Within HSE06 with spin-orbit coupling, H3LiN2W [P-6m2] is found to have a CB-edge spin splitting Δ_c from HSE06 of 19 meV, an E_g (HSE06+SOC) of 2.11 eV, a VBM spin splitting (HSE06) of 519 meV, a HSE06 lowest direct band gap minus fundamental band gap, both including spin–orbit coupling of 0.33 eV and a valence-band-edge valley splitting calculated with HSE06 of 519 meV.

In the lab, YPtSb (F-43m) shows a band gap of 0.16 eV (high-temperature resistivity). Within HSE06 with spin-orbit coupling, YPtSb [F-43m] is found to have a CB-edge spin splitting Δ_c from HSE06 of 0.000 meV, an E_g (HSE06+SOC) of 0.58 eV, a VBM spin splitting (HSE06) of 2 meV, a split-off energy Δ_0 at the valence-band maximum in HSE06 of 0.774 eV, a linear-in-k spin-splitting parameter of the conduction band edge from HSE06 of 0.00 eV Å and a HSE06 lowest direct band gap minus fundamental band gap, both including spin–orbit coupling of 0.00 eV.

Experimentally, Hg3S2Cl2 (I213) has a band gap of 2.56 eV (indirect). Within HSE06 with spin-orbit coupling, corderoite (Hg3S2Cl2) [I213] is found to have a CB-edge spin splitting Δ_c from HSE06 of 0.000 meV, an E_g (HSE06+SOC) of 3.07 eV, a VBM spin splitting (HSE06) of 12 meV, a Rashba parameter at the conduction band minimum (HSE06) of 0.04 eV Å, a HSE06 lowest direct band gap minus fundamental band gap, both including spin–orbit coupling of 0.00 eV and a valence-band-edge valley splitting calculated with HSE06 of 0.000 meV.

Ga2(HPO3)3·4H2O [P21] was studied in HSE06 with spin-orbit coupling, where its CB-edge spin splitting Δ_c from HSE06 equals 0.000 meV, its E_g (HSE06+SOC) equals 7.44 eV, its VBM spin splitting (HSE06) equals 2 meV, its Rashba parameter at the conduction band minimum (HSE06) equals 0.00 eV Å, its HSE06 lowest direct band gap minus fundamental band gap, both including spin–orbit coupling equals 0.00 eV and its valence-band-edge valley splitting calculated with HSE06 equals 0.000 meV.

BiF4Pb2 [R3m] was studied in HSE06 with spin-orbit coupling, where its CB-edge spin splitting Δ_c from HSE06 equals 53 meV.

BiHLa4O9S3 [Pc] was studied in HSE06 with spin-orbit coupling, where its CB-edge spin splitting Δ_c from HSE06 equals 570 meV, its E_g (HSE06+SOC) equals 2.52 eV, its VBM spin splitting (HSE06) equals 43 meV, its HSE06 lowest direct band gap minus fundamental band gap, both including spin–orbit coupling equals 0.15 eV and its valence-band-edge valley splitting calculated with HSE06 equals 0.000 meV.

Br4SeW [P-1] was studied in HSE06 with spin-orbit coupling, where its CB-edge spin splitting Δ_c from HSE06 equals 0.000 meV, its E_g (HSE06+SOC) equals 1.90 eV, its VBM spin splitting (HSE06) equals 0.000 meV, its linear-in-k spin-splitting parameter of the conduction band edge from HSE06 equals 0.00 eV Å, its HSE06 linear spin-splitting constant α_VBM equals 0.00 eV Å and its HSE06 lowest direct band gap minus fundamental band gap, both including spin–orbit coupling equals 0.13 eV.

Within HSE06 with spin-orbit coupling, Pt3Se6Sn2 [P3m1] is found to have a CB-edge spin splitting Δ_c from HSE06 of 27 meV, an E_g (HSE06+SOC) of 0.94 eV, a VBM spin splitting (HSE06) of 58 meV, a HSE06 lowest direct band gap minus fundamental band gap, both including spin–orbit coupling of 0.00 eV and a valence-band-edge valley splitting calculated with HSE06 of 58 meV.

In the lab, LiAlSe2 (Pna21) shows a band gap of 3.6 eV (powder, optical band gap). Within HSE06 with spin-orbit coupling, LiAlSe2 [Pna21] is found to have a CB-edge spin splitting Δ_c from HSE06 of 0.000 meV, an E_g (HSE06+SOC) of 4.11 eV, a uniaxial share of the spin texture around the valence band maximum, calculated with HSE06 of 100 %, a VBM spin splitting (HSE06) of 2 meV, a Rashba parameter at the conduction band minimum (HSE06) of 0.01 eV Å and a Rashba spin-orbit coupling parameter at the top of the valence band in HSE06 of 0.14 eV Å.

O2SbTl [P4mm] was studied in HSE06 with spin-orbit coupling, where its CB-edge spin splitting Δ_c from HSE06 equals 0.000 meV, its E_g (HSE06+SOC) equals 2.19 eV, its VBM spin splitting (HSE06) equals 37 meV, its Rashba parameter at the conduction band minimum (HSE06) equals 0.02 eV Å, its HSE06 lowest direct band gap minus fundamental band gap, both including spin–orbit coupling equals 0.56 eV and its valence-band-edge valley splitting calculated with HSE06 equals 37 meV.

Within HSE06 with spin-orbit coupling, ferroelectric strontium bismuth tantalate is found to have a CB-edge spin splitting Δ_c from HSE06 of 6 meV, a Rashba parameter at the conduction band minimum (HSE06) of 0.27 eV Å, a fraction of the CBM spin texture along a single axis (HSE06) of 100 % and an overall single-axis fraction of the CBM spin texture (HSE06) of 100 %.